Simulation summary

According to r2SCANh, Ba1 Lu2 S4 (Pnma) has a heat of formation of -2.48 eV/atom. At the r²SCAN level, Ag1 Cu3 Lu4 O12 (Pm) shows a heat of formation of -2.18 eV/atom. At the r2SCAN+U level, Co1 O3 Pt1 (Fdd2) shows a heat of formation of -0.85 eV/atom. According to r2SCAN+U, Cu2CrVO4 (P2/m) has a heat of formation of -1.77 eV/atom. According to r²SCAN, Be1 Co3 P2 Ta3 (P-62m) has a heat of formation of -0.59 eV/atom. At the r²SCAN level, Cd1 Cs1 Lu1 Te3 (Cmcm) shows a heat of formation of -1.25 eV/atom. According to r²SCAN, Co3 In2 Sn1 (P6/mmm) has a heat of formation of 0.03 eV/atom. According to r2SCAN+rVV10, Au1 Ca2 Cl1 O2 (R-3m) has a heat of formation of -2.39 eV/atom. At the r²SCAN level, Al1 Cs1 Te4 Zn2 (C222) shows a heat of formation of -0.74 eV/atom. According to r²SCAN, Ge1 Mg1 Ni1 (Pnma) has a heat of formation of -0.36 eV/atom. At the HSE level, Be1 K2 O8 S2 (P-4) shows a heat of formation of -1.90 eV/atom. In experiments on Be1 K2 O8 S2 (phase not stated), the formation enthalpy is -2672.3 kJ/mol (298 K). According to r2SCAN+rVV10, Sr3CaS4 (R-3m) has a heat of formation of -2.48 eV/atom. According to r²SCAN, B1 C1 Mn1 V1 (Cmcm) has a heat of formation of -0.52 eV/atom. According to r²SCAN, KCuSeF (P4/nmm) has a heat of formation of -1.46 eV/atom. At the HSE level, GaO (gallium(II) oxide) (P21/m) shows a heat of formation of -1.49 eV/atom. According to r²SCAN, Cu3 O12 Pb4 Ru1 (R3) has a heat of formation of -0.93 eV/atom. At the r²SCAN level, NaHF2 (R-3m) shows a heat of formation of -2.39 eV/atom. Experimentally, it has a formation enthalpy of -920.5 kJ/mol (298.15 K, evaluated thermochemical table). According to r²SCAN, CrFe2Co2B5 (P21/m) has a heat of formation of -0.29 eV/atom. At the r2SCAN+rVV10 level, Ca1 F5 Mn1 (C2/c) shows a heat of formation of -3.46 eV/atom. According to r²SCAN, MnFe6InH2 (Fm-3m) has a heat of formation of 0.12 eV/atom. According to r²SCAN, As4 Ge2 Mn1 Zn1 (P2221) has a heat of formation of -0.20 eV/atom. According to r2SCANh, Th3PaO8 (Cmmm) has a heat of formation of -4.14 eV/atom. According to r²SCAN, PbHfO3 (lead hafnium oxide) (R3c) has a heat of formation of -2.76 eV/atom. According to r²SCAN, Br1 Ce1 N1 (P4/nmm) has a heat of formation of -1.97 eV/atom.